Relaxed structures from a DFT study of Pb on In's site in InN (P63mc)

They can include metastable forms and reference structures, such as a clean host or a free molecule. Learned potentials proposed many of the starting structures, and made any amorphous part.

A periodic cell (In35N36Pb, charge +1), relaxed in r2SCAN with forces of up to 0.11 eV/Å left:
72
Lattice="10.6423 0 0 5.3212 9.2165 0 0 0 11.4437" pbc="T T T"
N 3.549 2.051 2.157
N 7.102 2.051 2.158
N 10.649 2.05 2.175
N 5.324 5.12 2.151
N 8.87 5.122 2.16
N 12.419 5.12 2.156
N 7.095 8.19 2.155
N 10.645 8.196 2.162
N 14.196 8.193 2.156
In 1.802 1.008 2.865
In 5.325 1.028 2.853
In 8.85 1.011 2.868
In 3.553 4.101 2.853
In 7.093 4.1 2.854
In 10.644 4.125 2.87
In 5.323 7.163 2.854
In 8.872 7.173 2.855
In 12.418 7.171 2.852
N 1.779 1.025 5.025
N 5.329 1.028 5.018
N 8.878 1.026 5.029
N 3.553 4.098 5.018
N 7.101 4.099 5.02
N 10.65 4.097 5.031
N 5.328 7.167 5.02
N 8.876 7.171 5.02
N 12.423 7.171 5.017
In 10.651 2.05 5.715
In 3.557 2.053 5.705
In 7.098 2.054 5.708
In 5.327 5.119 5.708
In 8.87 5.126 5.708
In 12.429 5.127 5.709
In 7.101 8.188 5.707
In 10.65 8.197 5.702
In 14.198 8.188 5.707
N 3.549 2.046 7.878
N 7.093 2.047 7.88
N 10.643 2.044 7.894
N 5.319 5.112 7.877
N 8.863 5.119 7.879
N 12.418 5.119 7.881
N 7.095 8.182 7.879
N 10.643 8.191 7.872
N 14.191 8.182 7.879
In 1.781 1.012 8.533
In 8.862 1.014 8.533
In 10.64 4.102 8.531
In 5.321 1.018 8.559
In 3.547 4.092 8.565
In 7.091 4.094 8.565
In 5.321 7.157 8.561
In 8.874 7.166 8.558
In 12.411 7.168 8.562
N 1.799 1.015 10.73
N 5.334 1.023 10.731
N 8.868 1.018 10.729
N 3.553 4.097 10.735
N 7.107 4.101 10.736
N 10.649 4.119 10.729
N 5.335 7.168 10.732
N 8.889 7.177 10.73
N 12.423 7.178 10.734
In 3.584 2.062 11.439
In 7.084 2.066 11.439
Pb 10.654 2.053 11.428
In 5.329 5.121 11.427
In 8.856 5.144 11.442
In 12.448 5.143 11.439
In 7.11 8.165 11.437
In 10.656 8.2 11.441
In 14.205 8.166 11.438

A periodic cell (In69N70Pb, charge +1), relaxed in r2SCAN:
140
Lattice="10.6423 6.1444 -5.7219 3.5474 12.2887 5.7219 12.4161 -3.0722 5.7219" pbc="T T T"
N 8.871 5.121 -3.566
N 12.415 5.122 -3.565
N 10.644 8.193 -3.541
In 7.093 4.093 -2.871
In 10.644 4.094 -2.868
In 8.844 7.154 -2.856
In 12.444 7.154 -2.855
N 1.799 1.011 -0.718
N 7.099 4.097 -0.703
N 10.645 4.099 -0.702
N 14.191 4.098 -0.704
N 17.737 4.094 -0.707
N 8.873 7.17 -0.699
N 12.418 7.17 -0.698
N 15.965 7.17 -0.703
N 10.646 10.24 -0.698
N 14.193 10.241 -0.699
N 12.419 13.311 -0.702
In 7.1 2.049 -0.013
In 3.583 2.061 -0.004
In 10.642 2.05 -0.017
In 14.195 2.051 -0.019
In 5.329 5.124 -0.011
In 8.872 5.119 -0.007
In 12.418 5.119 -0.009
In 15.962 5.123 -0.014
In 19.482 5.135 -0.007
In 7.096 8.194 -0.008
In 10.646 8.193 -0.004
In 14.194 8.195 -0.005
In 17.734 8.198 -0.012
In 8.869 11.266 -0.01
In 12.422 11.265 -0.005
In 15.966 11.266 -0.007
In 14.193 14.33 -0.011
N 5.321 -1.023 2.158
N 7.095 2.049 2.157
N 17.74 2.05 2.157
N 3.548 2.05 2.158
N 10.64 2.053 2.157
N 14.196 2.053 2.155
N 1.777 5.119 2.158
N 5.321 5.12 2.158
N 8.868 5.122 2.16
N 12.417 5.122 2.159
N 15.966 5.122 2.156
N 19.513 5.122 2.156
N 7.096 8.191 2.16
N 10.643 8.192 2.161
N 14.191 8.193 2.162
N 17.74 8.193 2.158
N 21.286 8.191 2.157
N 8.871 11.263 2.158
N 12.418 11.264 2.163
N 15.965 11.265 2.163
N 19.512 11.264 2.159
N 10.645 14.338 2.156
N 14.192 14.339 2.159
N 17.738 14.337 2.158
In 8.868 1.026 2.843
In 12.418 1.036 2.805
In 15.967 1.026 2.843
In 7.095 4.097 2.85
In 10.643 4.102 2.847
In 14.191 4.103 2.844
In 15.965 7.169 2.847
In 7.1 10.237 2.845
In 10.644 10.24 2.85
In 17.739 10.241 2.849
In 21.285 10.245 2.849
In 8.874 13.31 2.844
In 12.418 13.313 2.847
In 15.965 13.313 2.849
In 19.512 13.313 2.845
In 17.741 16.382 2.849
In 5.327 1.023 2.851
In 3.552 4.098 2.857
In 17.734 4.096 2.85
In 5.322 7.168 2.85
In 8.869 7.169 2.852
In 12.417 7.17 2.85
In 19.51 7.171 2.853
In 23.061 7.199 2.868
In 14.191 10.24 2.852
N 10.622 -2.061 5.002
N 8.87 1.026 5.015
N 15.966 1.025 5.015
N 12.419 1.051 5.004
N 7.096 4.097 5.019
N 10.645 4.1 5.017
N 14.19 4.1 5.015
N 17.74 4.097 5.018
N 5.323 7.167 5.019
N 8.87 7.168 5.02
N 12.417 7.167 5.019
N 15.966 7.167 5.017
N 19.515 7.167 5.02
N 3.55 10.239 5.015
N 7.1 10.239 5.016
N 10.643 10.239 5.019
N 14.192 10.24 5.025
N 17.741 10.24 5.023
N 21.288 10.239 5.018
N 8.873 13.309 5.015
N 12.418 13.314 5.018
N 15.966 13.314 5.023
N 19.515 13.314 5.017
N 23.058 13.312 5.016
Pb 12.418 -1.023 5.703
In 10.617 2.07 5.717
In 14.22 2.071 5.718
In 8.866 5.124 5.711
In 12.417 5.123 5.712
In 15.968 5.123 5.708
In 7.097 8.187 5.71
In 10.643 8.191 5.709
In 14.191 8.189 5.702
In 17.739 8.19 5.703
In 5.328 11.23 5.716
In 8.873 11.262 5.71
In 12.414 11.266 5.702
In 15.966 11.265 5.702
In 19.517 11.267 5.702
In 23.061 11.26 5.709
In 21.285 14.336 5.709
In 24.831 14.303 5.715
N 12.418 5.118 7.881
N 15.964 5.119 7.878
N 10.643 8.192 7.879
N 14.19 8.186 7.877
N 17.74 8.187 7.878
N 12.412 11.267 7.877
N 15.965 11.266 7.888
N 19.518 11.267 7.877
In 14.182 10.235 8.525
In 17.748 10.236 8.526
In 14.192 4.1 8.574
In 12.413 7.166 8.566
In 15.965 7.166 8.565
In 10.639 10.237 8.566

A periodic cell (In35N36Pb, charge +1), relaxed in HSE06:
72
Lattice="10.6423 0 0 5.3212 9.2165 0 0 0 11.4437" pbc="T T T"
N 3.549 2.047 2.156
N 7.099 2.048 2.155
N 10.645 2.047 2.168
N 5.322 5.118 2.155
N 8.87 5.118 2.156
N 12.419 5.118 2.155
N 7.096 8.191 2.156
N 10.645 8.191 2.158
N 14.195 8.191 2.156
In 1.801 1.008 2.866
In 5.324 1.021 2.853
In 8.845 1.008 2.867
In 3.551 4.096 2.854
In 7.093 4.097 2.854
In 10.644 4.125 2.867
In 5.324 7.162 2.855
In 8.874 7.168 2.854
In 12.416 7.169 2.853
N 1.781 1.027 5.024
N 5.33 1.028 5.018
N 8.877 1.027 5.024
N 3.556 4.099 5.019
N 7.102 4.1 5.019
N 10.65 4.099 5.024
N 5.33 7.17 5.02
N 8.877 7.172 5.019
N 12.425 7.172 5.017
In 3.56 2.054 5.708
In 7.098 2.055 5.708
In 10.651 2.051 5.707
In 5.329 5.123 5.711
In 8.87 5.127 5.707
In 12.429 5.127 5.708
In 7.103 8.19 5.708
In 10.651 8.197 5.706
In 14.198 8.19 5.708
N 3.551 2.046 7.88
N 7.096 2.046 7.88
N 10.645 2.045 7.887
N 5.322 5.116 7.881
N 8.868 5.119 7.879
N 12.419 5.119 7.88
N 7.096 8.186 7.881
N 10.645 8.19 7.876
N 14.193 8.188 7.88
In 1.782 1.016 8.53
In 8.865 1.018 8.531
In 10.643 4.102 8.528
In 5.323 1.018 8.561
In 3.55 4.094 8.565
In 7.095 4.095 8.564
In 5.322 7.162 8.564
In 8.874 7.168 8.56
In 12.415 7.168 8.562
N 1.792 1.017 10.732
N 5.331 1.023 10.735
N 8.872 1.023 10.732
N 3.554 4.098 10.738
N 7.105 4.099 10.737
N 10.648 4.113 10.73
N 5.33 7.172 10.738
N 8.882 7.175 10.735
N 12.422 7.175 10.735
In 3.583 2.064 11.439
In 7.079 2.065 11.438
Pb 10.655 2.054 11.427
In 5.329 5.123 11.431
In 8.852 5.141 11.439
In 12.449 5.141 11.438
In 7.105 8.165 11.439
In 10.653 8.198 11.436
In 14.198 8.168 11.439

A periodic cell (In35N36Pb, net moment 1 μB), relaxed in HSE06:
72
Lattice="10.6423 0 0 5.3212 9.2165 0 0 0 11.4437" pbc="T T T"
N 5.324 5.119 2.148
N 3.55 2.047 2.155
N 10.649 2.048 2.184
N 7.103 2.052 2.155
N 8.874 5.12 2.157
N 12.421 5.117 2.153
N 7.096 8.189 2.154
N 10.647 8.193 2.155
N 14.197 8.195 2.156
In 5.328 1.023 2.845
In 3.553 4.096 2.849
In 7.094 4.1 2.849
In 8.874 7.17 2.849
In 12.42 7.167 2.845
In 1.799 1.006 2.864
In 8.851 1.012 2.868
In 10.647 4.12 2.871
In 5.322 7.161 2.851
N 1.781 1.022 5.025
N 5.33 1.022 5.011
N 8.875 1.023 5.029
N 3.557 4.093 5.015
N 7.101 4.096 5.014
N 10.651 4.097 5.032
N 5.333 7.163 5.016
N 8.88 7.169 5.015
N 12.427 7.166 5.011
In 3.562 2.047 5.702
In 10.651 2.046 5.708
In 7.097 2.051 5.705
In 5.33 5.116 5.709
In 8.87 5.123 5.705
In 12.434 5.123 5.706
In 7.106 8.186 5.705
In 10.656 8.192 5.7
In 14.203 8.184 5.701
N 3.554 2.045 7.873
N 7.094 2.05 7.876
N 10.644 2.049 7.885
N 5.324 5.115 7.879
N 8.867 5.123 7.875
N 12.426 5.121 7.876
N 7.098 8.185 7.875
N 10.65 8.191 7.869
N 14.196 8.184 7.872
In 1.781 1.017 8.531
In 8.864 1.016 8.528
In 10.645 4.106 8.53
In 5.324 1.018 8.561
In 3.552 4.089 8.564
In 7.097 4.095 8.566
In 5.324 7.161 8.562
In 8.878 7.171 8.557
In 12.42 7.169 8.563
N 1.801 1.01 10.722
N 5.332 1.019 10.731
N 8.856 1.01 10.719
N 3.555 4.092 10.734
N 7.107 4.097 10.736
N 10.649 4.124 10.721
N 5.33 7.167 10.734
N 8.883 7.174 10.729
N 12.423 7.173 10.733
Pb 10.65 2.049 11.425
In 3.58 2.054 11.436
In 7.084 2.059 11.434
In 5.331 5.118 11.424
In 8.858 5.139 11.437
In 12.447 5.136 11.433
In 7.107 8.168 11.435
In 10.654 8.194 11.432
In 14.201 8.17 11.437

A periodic cell (In35N36Pb, charge +1), relaxed in DD-RSH-CAM:
72
Lattice="10.6423 0 0 5.3212 9.2165 0 0 0 11.4437" pbc="T T T"
N 3.549 2.046 2.156
N 7.099 2.047 2.155
N 10.644 2.047 2.167
N 5.322 5.118 2.155
N 8.87 5.117 2.156
N 12.418 5.118 2.155
N 7.096 8.191 2.157
N 10.645 8.191 2.158
N 14.195 8.191 2.156
In 1.8 1.008 2.866
In 5.324 1.021 2.853
In 8.845 1.008 2.866
In 3.551 4.096 2.854
In 7.093 4.097 2.853
In 10.644 4.124 2.866
In 5.323 7.162 2.855
In 8.873 7.168 2.854
In 12.416 7.169 2.852
N 1.782 1.027 5.024
N 5.33 1.028 5.019
N 8.877 1.028 5.025
N 3.556 4.099 5.019
N 7.102 4.1 5.019
N 10.65 4.099 5.025
N 5.33 7.17 5.021
N 8.877 7.172 5.019
N 12.425 7.172 5.018
In 3.56 2.055 5.707
In 7.098 2.055 5.708
In 10.651 2.052 5.707
In 5.329 5.123 5.711
In 8.87 5.127 5.707
In 12.429 5.127 5.707
In 7.103 8.19 5.708
In 10.651 8.197 5.706
In 14.198 8.19 5.708
N 3.551 2.046 7.881
N 7.096 2.046 7.881
N 10.645 2.045 7.887
N 5.322 5.116 7.882
N 8.868 5.119 7.879
N 12.419 5.119 7.88
N 7.096 8.186 7.881
N 10.645 8.189 7.876
N 14.192 8.188 7.881
In 1.782 1.016 8.531
In 8.865 1.018 8.531
In 10.643 4.101 8.529
In 5.323 1.018 8.561
In 3.55 4.094 8.564
In 7.095 4.095 8.564
In 5.322 7.162 8.564
In 8.874 7.168 8.56
In 12.415 7.168 8.562
N 1.791 1.018 10.732
N 5.331 1.023 10.735
N 8.874 1.024 10.732
N 3.554 4.098 10.738
N 7.105 4.099 10.738
N 10.649 4.112 10.731
N 5.33 7.172 10.738
N 8.882 7.175 10.735
N 12.423 7.175 10.735
In 3.582 2.064 11.439
In 7.08 2.064 11.438
Pb 10.655 2.054 11.427
In 5.329 5.123 11.431
In 8.853 5.141 11.439
In 12.448 5.141 11.438
In 7.105 8.166 11.439
In 10.653 8.198 11.436
In 14.198 8.169 11.438

A periodic cell (In35N36Pb, net moment 1 μB), relaxed in DD-RSH-CAM:
72
Lattice="10.6423 0 0 5.3212 9.2165 0 0 0 11.4437" pbc="T T T"
N 3.552 2.045 2.154
N 7.101 2.045 2.153
N 10.648 2.045 2.178
N 5.326 5.117 2.151
N 8.873 5.117 2.154
N 12.422 5.116 2.153
N 7.1 8.19 2.154
N 10.647 8.19 2.155
N 14.197 8.19 2.154
In 5.326 1.019 2.849
In 3.554 4.094 2.849
In 7.096 4.094 2.849
In 5.326 7.161 2.849
In 8.876 7.166 2.849
In 12.418 7.166 2.848
In 1.801 1.007 2.865
In 8.85 1.008 2.866
In 10.647 4.12 2.865
N 1.783 1.023 5.024
N 5.33 1.024 5.015
N 8.877 1.024 5.025
N 3.558 4.098 5.015
N 7.102 4.098 5.015
N 10.651 4.099 5.024
N 5.33 7.167 5.015
N 8.878 7.17 5.015
N 12.425 7.169 5.013
In 10.652 2.05 5.703
In 3.562 2.052 5.705
In 7.099 2.053 5.705
In 5.331 5.121 5.708
In 8.872 5.125 5.704
In 12.431 5.125 5.705
In 7.104 8.187 5.705
In 10.653 8.194 5.704
In 14.2 8.187 5.704
N 3.555 2.047 7.876
N 7.096 2.048 7.877
N 10.647 2.045 7.882
N 5.325 5.117 7.879
N 8.868 5.12 7.875
N 12.424 5.12 7.876
N 7.098 8.185 7.875
N 10.647 8.189 7.874
N 14.195 8.185 7.875
In 1.784 1.015 8.529
In 8.866 1.016 8.529
In 10.645 4.102 8.526
In 5.325 1.018 8.562
In 3.553 4.093 8.563
In 7.097 4.094 8.563
In 5.325 7.162 8.563
In 8.874 7.167 8.56
In 12.419 7.167 8.562
N 1.797 1.014 10.725
N 5.329 1.021 10.734
N 8.865 1.017 10.724
N 3.554 4.096 10.735
N 7.105 4.096 10.736
N 10.649 4.117 10.722
N 5.329 7.169 10.736
N 8.881 7.172 10.733
N 12.421 7.172 10.733
In 3.58 2.059 11.435
In 7.082 2.059 11.434
Pb 10.653 2.053 11.427
In 5.33 5.121 11.426
In 8.857 5.137 11.435
In 12.446 5.137 11.434
In 7.106 8.167 11.434
In 10.652 8.194 11.432
In 14.197 8.169 11.434
